Formula; Symmetry; Case; Method; Result; expt.
trigonal ordered Cd₀.₇₅Zn₀.₂₅S; P3m1; -; DFT (r2SCAN); computed E_g^dir 1.717 eV; -
B2NP; Pmn21; at 6 GPa; GFN1-xTB (tight binding); computed E_g^dir 2.274 eV; -
trigonal Hf₃S₄Se₂; P3m1; -; HSE06+D3(BJ); "computed E_g^dir 2.172 eV; hole effective mass (harmonic mean over directions) 0.320 mₑ; G_Hill 32.66 GPa; VRH Young's modulus 78.93 GPa; elastic stiffness coefficient c11 149.9 GPa; elastic stiffness coefficient c12 27.34 GPa"; -
orthorhombic LaS₃Y; Cmcm; -; DFT (r2SCAN); computed E_g^dir 1.579 eV; LaS3Y (P21/m): band gap = 2.0 eV (at an unstated temperature)
triclinic Ag₂AlInS₃Se; P1; -; DFT (LDA); computed E_g^dir 0.808 eV; -
SiSe2; P6322; -; DFT (PBEsol); computed E_g^dir 0.442 eV; -
rhombohedral MgO₄Sc₂; R3m; -; hybrid DFT (HSE06); computed E_g^dir 5.905 eV; -
ScGaAlN3; Imm2; -3% biaxial strain in the (001) plane, other dimensions held; B1WC; computed E_g^dir 2.961 eV; -
trigonal IrKS₂; P-3m1; -; PBEsol0; "computed E_g^dir 3.190 eV; G_Hill 46.47 GPa; VRH Young's modulus 117.8 GPa; elastic stiffness coefficient c11 183.3 GPa; elastic stiffness coefficient c12 64.13 GPa; elastic stiffness coefficient c13 41.42 GPa"; -
orthorhombic SSn; Pnma; (100)-plane biaxial strain: -1%; HSEsol; computed E_g^dir 1.619 eV; unstrained SSn (orthorhombic, Pnma): smallest direct gap = 1.3 eV (approximate)
rhombohedral BaLa₂O₆Zr; R3; -; hybrid DFT (HSE06); "computed E_g^dir 5.779 eV; hole effective mass (harmonic mean over directions) 1.523 mₑ"; -
rhombohedral HgS₃SeZn₃; R3m; -; B3LYP; "computed E_g^dir 1.867 eV; G_Hill 27.35 GPa; VRH Young's modulus 71.14 GPa; elastic stiffness coefficient c11 98.60 GPa; elastic stiffness coefficient c12 39.19 GPa; elastic stiffness coefficient c13 35.50 GPa"; -
cubic BNbO₄; F-43m; (001)-plane biaxial strain: +2%; hybrid DFT (HSE06); computed E_g^dir 6.022 eV; -
Mg2STe; I-42d; -; N12-SX; computed E_g^dir 3.596 eV; -
monoclinic AlB₃N₄; Cm; uniaxially strained by +1.6% along [100], zero transverse strain; DFT (LDA); computed E_g^dir 2.960 eV; -
trigonal HgSe₆Zn₅; P3m1; fixed HgZn₅S₆ cell; DFT (PBEsol); computed E_g^dir 0.685 eV; -